First-principles data

[TPSS] Ca2Pd2Ge [Fdd2]: calculated band gap = 0.0 eV
[DFT (PBE)] tetragonal Al3As2Sb [I-4m2, #119], -2% biaxial strain in the (001) plane (remark: doubtful): ε∞ (isotropic average) = 10.59, direction-averaged n(0) = 3.255
[PBE+D3(BJ)] monoclinic WMoS2Se2 [Cm, #8], -0.8% uniaxial strain along [010]: maximum first-shell S–neighbour separation r_max = 2.408 Å, average strain perpendicular to the loading direction = 0.169 %
[rSCAN] B2 HfPt [Pm-3m]: bulk modulus K = 195 GPa
[Stillinger-Weber (force field)] HgZn3S3Se [P3m1]: G_VRH = 29.53 GPa, isotropic Young's modulus in the Voigt–Reuss–Hill (VRH) scheme = 79.06 GPa, elastic stiffness c11 = 120.8 GPa, elastic stiffness c12 = 61.17 GPa, elastic stiffness c13 = 59.36 GPa, elastic stiffness c33 = 134.4 GPa
[EAM (force field)] rhombohedral Au5Ag2 [R-3m, #166]: bulk modulus K = 147 GPa
[MACE-MPA-0 (machine-learned potential)] rhombohedral Al4PAs2Sb [R3m, #160], +1% uniaxial strain along [0001], other dimensions held (remark: without LO-TO splitting): highest optical phonon frequency at Γ = 400 cm⁻¹
[HSE06@PBE] trigonal GaAlN2 [P3m1, #156], +2.4% biaxial strain in the (0001) plane, other dimensions held: calculated smallest valence-to-conduction band gap at the same k-point = 3.758 eV
[PBE+D3(BJ)] trigonal BaSr2MgGe2O8 [P-3m1, #164], -4.5% biaxial strain in the (0001) plane, other dimensions held (remark: doubtful): reciprocal of the direction-averaged inverse hole effective mass = 1.375 m_e
[DFT (PBE)] hexagonal Ti4GeSi [P-6m2, #187]: average volume per atom = 15 Å³ per atom
[DFT (PBE)] trigonal YInAlN3 [P3m1, #156]: CBM effective mass = 0.43 m_e
[HSE06@PBE] cubic K2ZnZrS4 [F-43m, #216]: calculated smallest valence-to-conduction band gap at the same k-point = 2.527 eV
[SevenNet-0 (machine-learned potential)] tetragonal LuNbO4 [P-4m2, #115]: E_f = -3.0 eV per atom
[DFT (PBE)] rhombohedral NiAl3 [R-3m, #166]: unit-cell parameter a = 2.863 Å, lattice parameter c = 24.64 Å, density ρ = 3.978 g/cm³, mean nearest-neighbour distance = 2.553 Å, distance from aluminum to the closest atom in its first coordination shell = 2.467 Å, maximum first-shell Al–neighbour separation r_max = 2.863 Å [experiment: NiAl3 (Pnma): density 4 g/cm³]
[r²SCAN+D3(BJ)] trigonal In2Ga6Te3Se5 [P3m1, #156], at 2 GPa: unit-cell parameter a = 3.895 Å, lattice parameter c = 32.05 Å, density ρ = 5.622 g/cm³, mean nearest-neighbour distance = 2.510 Å, distance from selenium to the closest atom in its first coordination shell = 2.491 Å, maximum first-shell Se–neighbour separation r_max = 2.610 Å
[SCAN] orthorhombic ZrSiO4 [Pmc21, #26] (remark: doubtful: it includes the strain energy of another functional's geometry): E_f = -3.3 eV per atom [experiment: ZrSiO4 (phase not stated): formation enthalpy -2033.4 kJ/mol (298 K)]
[DFT (PBE)] hexagonal Sr2CuS3 [P-6, #174], on the lattice of Ba2CuS3: DOS within ~0.2 eV of EF = 0.669 states/eV per atom, DOS spin polarization near EF = -46.43 %, maximum site-projected spin moment = 0.341 Bohr magnetons
[DFT (PBEsol)] CoNi3Ge2Si2 [Pm]: distance from nickel to the closest atom in its first coordination shell = 2.282 Å, maximum first-shell Ni–neighbour separation r_max = 2.857 Å
[PET-OMAD-S (machine-learned potential)] monoclinic In2ScAlN4 [Pm, #6], +3% biaxial strain in the (100) plane: average volume per atom = 14 Å³ per atom
[DFT (PBE)] Pb2TeSe, nanosheet (remark: doubtful): ionisation energy = 4.4 eV
[HSE06@PBE] trigonal Ge2Y2Te5 [P-3m1, #164], -0.75% biaxial strain in the (0001) plane: calculated smallest valence-to-conduction band gap at the same k-point = 1.427 eV
[PET-OMat-S (machine-learned potential)] cubic CoNi3Si8 [Pm-3m, #221], -1.5% biaxial strain in the (111) plane: E_strain = 4.085 meV per atom, mean in-plane stress σ∥ (positive = tensile) = -3.406 GPa
[BLYP] cubic NiS [Fm-3m, #225], +1% biaxial strain in the (001) plane: average volume per atom = 14 Å³ per atom [experiment: unstrained NiS (R3m): volume 14.02 Å³/atom (diffraction)]
[DFT (PBE)] orthorhombic TiSiO4 [Pmn21, #31]: calculated band gap = 1.6 eV